DFT results

1. anatase TiO2 (I41/amd), +3% shear strain between [100] and [001]: rigid-ion Morse (force field) strain-induced change in total energy 2.384 meV per atom, shear component of the stress tensor 2.231 GPa
2. HfSSe, two-dimensional (2D) nanosheet, in the unit cell of PtSSe: RPBE (remark: doubtful) electron affinity 4.88 eV
3. monoclinic In₄TeSe₂S (#8): PBEsol heat of formation -0.36 eV/atom
4. orthorhombic Ti₂PbSrO₆ (#25), biaxial ε_∥ = -0.75%, (010) plane: PBEsol theoretical E_g 2.00 eV [measured: Pb0.5Sr0.5TiO3 (alloy): optical gap 3.55 eV (film)]
5. MgNbMo2 (P2/m): PBEsol ρ_calc 7.822 g/cc, avg. NN distance r_NN 2.689 Å, lattice parameter a 2.689 Å, cell length b 4.558 Å, lattice parameter c 5.431 Å, conventional-cell β 99.65 deg
6. tetragonal CuS (#131), +1% strain applied along the [110] axis: MACE-MPA-0 (machine-learned potential) volume 18.1 Å³ per atom [measured: unstrained CuS (P63/mmc): volume 17.01 Å³/atom (diffraction)]
7. orthorhombic Ni₃PdCo₂Fe₂ (#25), ε_biax = +3% in the (001) plane, all other strains zero: PBEsol density of states within about 0.2 eV of the Fermi energy 0.792 states/eV per atom, spin polarization P close to the Fermi level -59.87 %, highest spin moment of any atom 2.979 Bohr magnetons, average of the two in-plane principal stresses (tension taken as positive) 12.23 GPa
8. rhombohedral MoNbCN (#160): PBE lattice parameter a 3.136 Å, lattice parameter c 15.34 Å, ρ_calc 8.195 g/cc, avg. NN distance r_NN 2.145 Å, shortest N–X distance (X in the first shell) 2.212 Å, maximum distance from N to its first-shell neighbors 2.390 Å
9. PbSe, two-dimensional (2D) nanosheet, under an in-plane biaxial strain of +1.2%: PBEsol theoretical E_g 1.21 eV
10. trigonal AlGa₄In₃Se₈ (#156), under uniaxial strain of +2% in the [1-100] direction, other dimensions fixed: MACE-MPA-0+D3(BJ) (machine-learned potential) strain-induced change in total energy 2.553 meV per atom, uniaxial stress σ (positive in tension) 1.508 GPa
11. trigonal In₂PAs (#156): PBE volume 28.0 Å³ per atom
12. tetragonal InSb (#129), in the unit cell of InBi: PBE+D3(BJ) (remark: doubtful) density of states within about 0.2 eV of the Fermi energy 0.330 states/eV per atom, ω_p ∥ c 2.945 eV, c-axis resistivity scaling figure of merit (ρ_0λ) 35.24 10⁻¹⁶ Ω m²
13. Dy5V3C (Cmcm): PBE heat of formation 0.31 eV/atom
14. cubic Zn₂NiTi (#225): PBEsol ρ_calc 7.641 g/cc, avg. NN distance r_NN 2.559 Å, lattice parameter a 5.909 Å, ⟨d_NN⟩ (Ni site, 8-fold coordination) 2.559 Å
15. hexagonal CuNi₄La (#187): LDA net spin moment 0.00 μ_B/atom
16. orthorhombic PtSi (#62), under uniaxial strain of +2% in the [100] direction, other dimensions fixed: PBEsol density of states within about 0.2 eV of the Fermi energy 0.241 states/eV per atom, strain-induced change in total energy 5.301 meV per atom, uniaxial stress σ (positive in tension) 5.447 GPa